PtTe (P63/mmc): calculated and measured properties

### Lattice constant c
| source | value | notes |
|---|---|---|
| measured | 5.461 Å | NiAs type |
| measured | 5.446 Å | NiAs type |
| r2SCAN | 5.62 Å | calculated |
| PBE+D3(BJ) | 5.579 Å | calculated |
| PBEsol | 5.545 Å | calculated |
| PBE | 5.622 Å | calculated |

### Lattice constant a
| source | value | notes |
|---|---|---|
| measured | 4.14 Å | NiAs type (B8) |
| PBE | 4.295 Å | calculated |
| r2SCAN | 4.24 Å | calculated |
| PBEsol | 4.222 Å | calculated |
| PBE+D3(BJ) | 4.207 Å | calculated |

### Volume
| source | value | notes |
|---|---|---|
| measured | 19.93 Å³/atom | diffraction |
| PBE | 22.21 Å³/atom | calculated |
| r2SCAN-L | 22.32 Å³/atom | calculated |
| PBEsol | 21.39 Å³/atom | calculated |
| vdW-DF-cx | 22.21 Å³/atom | calculated |
| r2SCAN | 21.89 Å³/atom | calculated |
| vdW-DF3-opt1 | 21.93 Å³/atom | calculated |
| HSE06 | 21.56 Å³/atom | calculated |
| mBEEF | 20.9 Å³/atom | calculated |
| LDA | 20.85 Å³/atom | calculated |
| CHGNet 0.3.0 (machine-learned potential) | 22.33 Å³/atom | calculated |
| HISS | 21.39 Å³/atom | calculated |
| PET-MAD-S 1.6 (machine-learned potential) | 21.9 Å³/atom | calculated |
| WC | 21.96 Å³/atom | calculated |
| r2SCAN+rVV10 | 21.62 Å³/atom | calculated |